Q: What does LAK give for tetragonal LiNbCoAl (P4/nmm)?
A: The average DOS within approximately ±0.4 eV of the Fermi level is 0.649 states/eV per atom.

Q: What does PBEsol give for monoclinic LaY2In3Se6 (C2/m) (C2/m ordering, 56% unlike pairs)?
A: The ΔE_f is -1.3 eV atom⁻¹.

Q: What does HSE06 give for SiO2 (P6322) (-3% uniaxial strain along [1-100])?
A: The strain energy is 3.681 meV per atom and the longitudinal stress in uniaxial tension (+) or compression (−) is -2.337 GPa.

Q: What does SevenNet-0 (machine-learned potential) give for theta-Al2Cu (biaxial ε_∥ = -2.4%, (100) plane)?
A: The strain energy is 4.089 meV per atom and the average in-plane stress (tensile positive) is -2.027 GPa.

Task: estimate the DD-r2SCANH result for orthorhombic ordered GaSb0.5P0.5 (Pmc2_1) (with the lattice vectors of Ga2AsP).
Answer: calculated minimum direct band gap 1.009 eV

Task: estimate the HSE06 result for orthorhombic ordered SnCdSe0.5Te1.5 (Cmmm).
Answer: calculated bandgap energy 0.0 eV

Q: What does SevenNet-l3i5 (machine-learned potential) give for rhombohedral Mg2PdGaO6 (R3)?
A: The B_0 is 161 GPa.

Q: What does HSE06+D3(BJ) give for C10H8Br2Cl2N2Pt (P-1) (at 1 GPa) (remark: without LO-TO splitting)?
A: The maximum zone-center phonon frequency (no LO-TO splitting) is 3252 cm⁻¹.

Q: What does HSE06 give for tetragonal FeTl2 (I4_1/amd)?
A: The net magnetization is 1.0 Bohr magnetons per atom.

Q: What does r2SCAN+rVV10 give for monoclinic Zr4NiIrGe2Si2 (Cm)?
A: The average DOS within approximately ±0.2 eV of the Fermi level is 0.474 states/eV per atom.

Task: estimate the HSE06 result for NaAgMnTe2 (Cm) (at 0.5 GPa).
Answer: calculated bandgap energy 1.8 eV

Task: estimate the r2SCAN result for Mg4MnSe4Te (I-4).
Answer: ΔE_f -1.3 eV atom⁻¹

Task: estimate the PBEsol result for tetragonal FeMn4In5 (P4/mmm).
Answer: ΔE_f 0.2 eV atom⁻¹

Q: What does rev-vdW-DF2 give for rhombohedral InGaS3 (R3m)?
A: The cell volume per atom is 21 A^3/atom.

Task: estimate the MACE-MPA-0 (machine-learned potential) result for tetragonal V2Si (I4/mcm).
Answer: B_0 179 GPa

Q: What does PET-MAD-S 1.6 (machine-learned potential) give for tetragonal PbHgS2 (I-42d)?
A: The ΔE_f is -0.3 eV atom⁻¹.

Q: What does r2SCAN give for monoclinic Ru4Cu3Al3 (Cm) (biaxial ε_∥ = +0.8%, (001) plane)?
A: The a-axis length is 15.40 Å, the b-axis lattice constant is 2.913 Å, the cell length c is 5.999 Å, the density is 8.533 g/cm3, the average distance from each atom to its closest neighbor is 2.556 Å and the shortest Ru–X distance (X in the first shell) is 2.556 Å.

Q: What does MS-B86bl give for tetragonal ZrMnRh2 (P4/mmm)?
A: The average DOS within approximately ±0.4 eV of the Fermi level is 0.339 states/eV per atom and the largest local magnetic moment (spin contribution) is 3.966 Bohr magnetons.

Task: estimate the N12 result for SiC (P63/mmc) (remark: doubtful: it includes the strain energy of another functional's geometry).
Answer: ΔE_f 0.3 eV atom⁻¹
In the lab, SiC (phase not stated) shows a formation enthalpy of -65.3 kJ/mol, or -0.338 eV/atom (298 K).

Task: estimate the HSE06 result for AuCu4Mg3Zn (Fmm2).
Answer: calculated bandgap energy 0.0 eV

Q: What does PBEsol give for cubic UTl3 (Pm-3m)?
A: The net magnetization is 0.0 Bohr magnetons per atom.

Task: estimate the HSE06 result for monoclinic CdClI (P2_1/m).
Answer: calculated bandgap energy 3.4 eV

Task: estimate the mBJ result for tetragonal Rb3TcO4 (I-42m) (+2% strain along the [100] axis, no transverse cell relaxation) (remark: doubtful).
Answer: harmonic mean of the directional hole effective masses 9.181 mₑ

Task: estimate the HSE06@PBE result for monoclinic WSSe (Pm).
Answer: calculated minimum direct band gap 1.695 eV
Measurements on WSSe (alloy, P63/mmc) find an optical gap of 1.77 eV (1 layer, micro-photoluminescence peak).

Q: What does PBEsol give for monoclinic BaSiN2O8 (C2/m)?
A: The electron band mass is 0.72 mₑ.

Task: estimate the PBEsol result for Zn4S3Te (R3m) (at 6 GPa).
Answer: calculated minimum direct band gap 0.313 eV

Q: What does r2SCAN-L give for tetragonal Hf5Se4 (I4/m) (remark: doubtful: it includes the strain energy of another functional's geometry)?
A: The ΔE_f is -1.0 eV atom⁻¹.

Task: estimate the PET-OMat-S (machine-learned potential) result for monoclinic SmAg2Zn (C2/c).
Answer: ΔE_f -0.3 eV atom⁻¹

Q: What does r2SCAN give for hexagonal CoNiAl6 (P-6m2)?
A: The average DOS within approximately ±0.2 eV of the Fermi level is 0.302 states/eV per atom.

Q: What does mBJ give for M'-LuTaO4 (P2/c) (remark: doubtful)?
A: The harmonic mean of the directional hole effective masses is 2.598 mₑ.

Task: estimate the r2SCAN result for tetragonal Pd2CuGa (P4/mmm).
Answer: average DOS within approximately ±0.2 eV of the Fermi level 0.184 states/eV per atom and average Fermi velocity 6.417 10⁵ m/s

Task: estimate the GFN1-xTB (tight binding) result for tetragonal Pb4SnSe3Te2 (I4mm) (biaxial ε_∥ = +1%, (001) plane).
Answer: cell volume per atom 27 A^3/atom